Calculated properties

ordered Si0.5Ge0.5O2 (space group P2_1/c, No. 14), (001)-plane biaxial strain: +2.25% by PW91 -> computed band-gap energy 2.84 eV
Hf2TiS6 (space group P-3m1, No. 164), (0001)-plane biaxial strain: +1.6% by LDA -> computed band-gap energy 0.19 eV
ZnSiO3 (space group Cm) by r²SCAN -> computed band-gap energy 1.28 eV
VFe6Co5 (space group Cmmm) by WC (remark: doubtful) -> computed band-gap energy 0.00 eV
La3In4Ge (space group I4/mcm, No. 140), (110) biaxial strain, ε_∥ = +1.5%, ε_⊥ = 0 by PBE+D3(BJ) -> computed band-gap energy 0.00 eV
B2NAs (space group Cmm2, No. 35) by HSE06@PBE -> computed band-gap energy 1.13 eV
HgZnSSe (space group R3m) by HSE06@PBE -> computed band-gap energy 1.22 eV
c-BN, (001)-plane biaxial strain: +1% by PBE -> computed band-gap energy 4.18 eV [experiment: unstrained BN (cubic, F-43m): band gap 6.0 eV (uncertainty 0.5 eV, X-ray emission spectra)]
CdSnO3 (space group Cm, No. 8) by B3LYP -> computed band-gap energy 0.43 eV [experiment: CdSnO3 (Pnma): band gap 3.0 eV (powder)]
ordered Sc0.5In0.25Al0.25N (space group P2/m, No. 10), (001)-plane biaxial strain: -1% by HSE06 -> computed band-gap energy 2.54 eV
TaWCN (space group Pmm2), on the lattice of TaNbCN by HSE06 -> computed band-gap energy 0.00 eV
IrRuCl6, sheet, +2% uniaxial strain along the shortest lattice vector, other dimensions fixed by PBE -> computed band-gap energy 0.00 eV
CoAgAl2 (space group P4mm, No. 99), fixed CoCuAl2 cell by PBEsol -> computed band-gap energy 0.00 eV
Rb5Cl4I (space group P4/mmm) by HSE03 -> computed band-gap energy 4.65 eV
ordered WSe1.5Te0.5, sheet, uniaxially strained in-plane by +2.25%, normal to a shortest lattice vector, remaining dimensions unchanged by PBE0@PBE -> computed band-gap energy 2.38 eV
SnGeSe2 (space group Pmc21), +2% uniaxial strain along [100], other dimensions held by rev-vdW-DF2 -> computed band-gap energy 0.72 eV
Au4Ge3 (space group R-3m, No. 166) by PBE+D3(BJ) -> computed band-gap energy 0.00 eV
PbBr2 (space group Cmce, No. 64), (001)-plane biaxial strain: -0.5% by HSE06 -> computed band-gap energy 3.42 eV [experiment: unstrained PbBr2 (Pnma): band gap 4.23 eV (from exciton spectrum)]
ordered Sc0.5In0.5N (space group P4/mmm, No. 123) by GW (G₀W₀@PBE) -> computed band-gap energy 0.84 eV
InGa4AlN6 (space group P3m1, No. 156) by PBE0@PBE -> computed band-gap energy 2.76 eV
ordered Sn0.5Ge0.5Se2 (space group C2, No. 5) by PBE+D3(BJ) -> computed band-gap energy 0.00 eV
LaTi2BiO6 (space group Cm, No. 8) by HSE06 -> computed band-gap energy 0.00 eV
6H-SiC (space group P63mc), started as P63mc (form 2) by HSE06@PBE -> computed band-gap energy 2.97 eV [experiment: band gap 3.0 eV (6H, indirect)]
GaN, (0001) biaxial strain, ε_∥ = +3%, ε_⊥ = 0 by GLLB-SC -> computed band-gap energy 2.63 eV [experiment: unstrained GaN (hexagonal, P63mc): band gap 3.4 eV]